First-principles data

With PW91, we obtain for CrNbN2 (P4/mmm) a total magnetic moment per atom of 0.58 μB per atom.
Calculations on In3P2As (P3m1) with WC (remark: doubtful: the gap is so narrow that the bands may be crossed or inverted) yield a theoretical band gap of 0.10 eV.
Calculations on WMoO6 (P4cc) (-0.5% biaxial strain in the (001) plane) with HSE06@PBE yield a theoretical smallest direct gap of 2.504 eV.
With MACE-MPA-0 (machine-learned potential), we obtain for VFeB (P-62m) an E_f of -0.56 eV atom⁻¹.
With DFT-PBE, we obtain for CdZnP4 (F222) a CBM effective mass of 0.30 m_0.
Calculations on ZnTe (+1.5% axial strain in the [110] direction) with DFT-PBE (remark: without LO-TO splitting) yield a highest Γ-point phonon frequency of 168 cm^-1. Experimentally, unstrained ZnTe (F-43m) has a highest zone-centre phonon of 176.8 cm⁻¹ (inelastic neutron scattering at room temperature).
Calculations on a 2D form of AlB3N2P2 (in-plane ε_xx = ε_yy = -3%) with PET-OMat-S (machine-learned potential) yield a total energy per atom referenced to zero strain of 26.01 meV/atom and an avg. in-plane σ_2D (tension > 0) of -7.191 N/m.
With HSE06@PBE, we obtain for YLuAl2O6 (P-3m1) ((0001) biaxial strain, ε = +1.6%) a theoretical band gap of 5.21 eV.
With DFT-PBEsol, we obtain for gamma-Mg2GeO4 (remark: without LO-TO splitting) a highest Γ-point phonon frequency of 744 cm^-1. In the lab, it shows a highest zone-centre phonon of 777 cm⁻¹ (powder, Raman).
Calculations on TaMo2CN2 (P-6m2) with rSCAN yield a theoretical band gap of 0.00 eV.
With DFT-PBE, we obtain for Sn4Ge3C3 (Imm2) a volume per atom of 20.9 Å³/atom.
With DFT-PBE, we obtain for Ba3ZrPb2O9 (P4/mmm) (remark: doubtful) a density of states within about 0.4 eV of the Fermi energy of 0.047 states/eV per atom.
With DFT-PBEsol, we obtain for Si (C2/m) (+3.6% axial strain in the [100] direction) a maximum distance from Si to its first-shell neighbors of 2.441 Å and a mean strain normal to the load axis of -0.761 %.
With DFT-PBEsol, we obtain for Sr2TiRuO6 (P4/mmm) (-2.25% (001) biaxial strain, out-of-plane dimension fixed) an average nearest-neighbor distance of 2.063 Å, a shortest bond length from O to its first coordination sphere of 1.898 Å and a maximum distance from O to its first-shell neighbors of 1.986 Å.
Calculations on PbBi2Nb2O9 (I4/mmm) with PBE+D3(BJ) yield a hole effective mass (harmonic mean over directions) of 0.851 m_0.
Calculations on TaNbO4 (Cmmm) with DFT-PBE yield a lowest zone-centre optic mode frequency (negative when imaginary) of 102.7 cm^-1.
With DFT-PBE, we obtain for Sc3PbC (Pm-3m) (-0.75% biaxial strain in the (001) plane) a volume per atom of 18.7 Å³/atom.
With HSE06@PBE, we obtain for InGaSe2 (P-6m2) ((0001) biaxial strain, ε = -0.8%) a theoretical band gap of 1.42 eV.
Calculations on L12 Pd3Au ((110) biaxial strain, ε = +2%) with DFT-PBE yield a volume per atom of 16.3 Å³/atom.
Calculations on InAu2Sn (F-43m) with RPBE yield a density of states within about 0.2 eV of the Fermi energy of 0.480 states/eV per atom and an average Fermi velocity of 11.15 10⁵ m/s.
Calculations on K2PbBrF6 (Fm-3m) with DFT-PBEsol yield an E_f of -1.93 eV atom⁻¹.
With revPBE, we obtain for MgGePBi (R3m) a volume per atom of 27.6 Å³/atom.
Calculations on InB5N4P2 (P3m1) with DFT (LDA) yield a density of states within about 0.4 eV of the Fermi energy of 0.256 states/eV per atom.
Calculations on Ga2BP3 (P3m1) with PET-OMAD-S (machine-learned potential) (remark: without LO-TO splitting) yield a highest Γ-point phonon frequency of 710 cm^-1.